Simulation summary

At the HSE06+D3 level, SnS [P21/m] shows a calculated band gap of 0.3 eV. In experiments on SnS (orthorhombic (GeS-type, Pnma)), the band gap is 1.16 eV (single crystal, 20 K, x-polarised optical absorption). According to HSE, La2Mo2O9 [P1] has a calculated band gap of 4.3 eV. According to HSE, KAlP2 [P212121] has a net magnetization of 0.0 Bohr magnetons per atom. At the r²SCAN level, Ti3Si2N6 [R-3m] shows a theoretical density of 4.25 g/cc, an E_hull (compound itself excluded from the hull) of 73 meV atom⁻¹, an E_coh per atom of 6.29 eV/atom and a density of states at the Fermi energy of 0.22 per eV per atom.